Formula & Space group & Case & lab value & Functional & Remark & Result \\
\hline
chalcopyrite-type ZnSnP$_2$ & - & (110)-oriented surface, 3.9 Å thin film & ZnSnP2 (I-42d): ionisation energy = 5.2 eV & LDA & - & ionization energy 5.52 eV \\
RuCuAl$_4$ & P4/mmm, #123 & - & - & r2SCAN & doubtful: it includes the strain energy of another functional's geometry & formation energy -0.32 eV per atom \\
ordered GaTe$_{0.25}$Se$_{0.75}$ & P3m1, #156 & - & - & PET-OMat-S+D3(BJ) (machine-learned potential) & - & mean atomic volume 25.8 A^3/atom \\
zinc-blende CdO & - & (110)-oriented surface, 10.9 Å thin film & CdO (Fm-3m): mean surface energy = 0.5 J/m² (rough surface enthalpy from heat of dissolution of powder, heat of solution calorimetry) & r2SCAN+D4 & doubtful: it includes the strain energy of another functional's geometry & surface energy per unit area 0.99 J m-2 \\
ordered In$_{0.4}$Al$_{0.6}$As$_{0.2}$Sb$_{0.8}$ & Cm, #8 & neutral Sb-on-Al antisite (Sb$_{\mathrm{Al}}$) (site 1 of 3), supercell of 30 atoms & - & PBE & - & mean radial displacement of the defect's first coordination shell (positive outward) 0.252 Å; greatest distance moved by any host atom 0.261 Å \\
ordered NbAs$_{0.5}$P$_{0.5}$ & Imm2, #44 & (010)-oriented surface, 5.1 Å thin film & - & LDA & - & DOS near E$_F$ (about ±0.2 eV) 0.898 states/eV per atom \\
Sr$_4$CuCoN$_4$ & C2/m, #12 & (100)-oriented surface, 6.2 Å thin film & - & PBE & - & E$_{vac}$ − E$_{CBM}$ 1.20 eV \\
ordered Cs$_{0.5}$Rb$_{0.5}$MgCl$_3$ & P$\bar{6}$m2, #187 & - & - & r2SCAN & - & conduction-band effective mass 0.40 m_e \\